DFT results

With r2SCAN meta-GGA, we obtain for RhGaAl (space group C222_1) a formation enthalpy of -0.7 eV atom⁻¹. Calculations on NiMn2Cr2Se6 (space group R3) with r2SCAN meta-GGA yield a formation enthalpy of -0.7 eV atom⁻¹. With r2SCAN meta-GGA, we obtain for Sc2Ti2CuP4 (space group P-6m2) a formation enthalpy of -1.3 eV atom⁻¹. Calculations on GdTe3 (space group Cmcm) with r²SCAN+rVV10 yield a formation enthalpy of -1.1 eV atom⁻¹. In experiments on GdTe3 (Cmcm), the formation enthalpy is -385.9 kJ/mol (298 K, EMF of concentration cells against a GdTe electrode).